Compound & Symmetry & Functional & Result & experiment \\
\hline
Mg$_{2}$ZnSSe$_{2}$ & Cmc2$_{1}$ & WC & calculated min. direct gap 2.305 eV & - \\
ordered Mg$_{0.25}$Zn$_{0.25}$Hg$_{0.5}$S & I-42m & HISS & calculated min. direct gap 2.317 eV; m$_{h}$* (harmonic average over directions) 0.400 m0; G$_{Hill}$ 22.97 GPa; Hill-averaged Young's modulus 61.96 GPa; elastic stiffness constant C$_{11}$ 87.75 GPa; elastic stiffness constant C$_{12}$ 59.54 GPa & - \\
Zn$_{2}$SiO$_{4}$-V & - & OFR2 & calculated min. direct gap 2.486 eV & Zn2SiO4 (willemite, R-3): band gap 5.4 eV \\
GaS & R-3m & DD-RSH-CAM & calculated min. direct gap 2.967 eV & GaS (3-layer polytype, R-3m): band gap 2.55 eV (film, room-temperature photoluminescence) \\